Computed values

hexagonal CsMgCl3 (space group P63/mmc), (11-20) surface, 7.4 Å film by DFT (PBE) → E_vac − E_VBM 6.78 eV
Si2N2O, (110) film, about 9 Å thick, with P for the outermost N by HSE06@PBE → E_vac − E_VBM 6.41 eV
Si3N4 (silicon nitride), (0001) film, approximately 7 Å thick, with As on the outermost N sites by HSE06@PBE → E_vac − E_VBM 5.86 eV
Bi2Se3 (bismuth selenide) (space group Pnma), (100) facet, 17.5 Å slab by r²SCAN+rVV10 → E_vac − E_VBM 5.49 eV
Ga5PAs4 (space group R3m), (11-20) surface, 6.0 Å film by DFT (PBE) → E_vac − E_VBM 5.08 eV
Ti2N2ClBr (space group R3m), sheet, 1-layer-thick film by rSCAN (remark: doubtful) → E_vac − E_VBM 6.41 eV
SnSb2Te4 (space group R-3m), sheet, number of layers: 2 by r²SCAN+rVV10 → E_vac − E_VBM 4.73 eV
SnSi5 (11-20) (space group P3m1), film thickness: 4.0 Å, termination: H by DFT (PBE) → E_vac − E_VBM 5.08 eV
Cd3Se2Te (11-20) (space group P3m1), 6.7 Å slab by DFT-LDA → E_vac − E_VBM 5.68 eV
InP (indium phosphide), (110) film, approximately 8 Å thick, with As on the outermost P sites by DFT (PBE) → E_vac − E_VBM 4.94 eV
ordered Ga0.8Al0.2P (100) (space group Imm2), 7.8 Å slab by DFT (PBEsol) → E_vac − E_VBM 5.48 eV
BiSbSe3, sheet by RPBE (remark: doubtful) → E_vac − E_VBM 5.56 eV
LaSO (110) (space group Cmce), 5.4 Å slab by DFT (PBE) → E_vac − E_VBM 4.09 eV
rhombohedral molybdenum disulfide, sheet, number of layers: 5 by PBE+D3(BJ) (remark: doubtful) → E_vac − E_VBM 5.30 eV; vs experimental value: MoS2 (2H monolayer, P63/mmc): ionisation energy = 6.02 eV (monolayer, UPS)
ordered Mg0.5Zn0.5Se, (11-20) film, approximately 8 Å thick, with Te on the outermost Se sites by HSE06@PBE → E_vac − E_VBM 6.55 eV
ordered Sc0.5Al0.5N (11-20) (space group P3m1), 5.0 Å slab by DFT (PBEsol) → E_vac − E_VBM 4.34 eV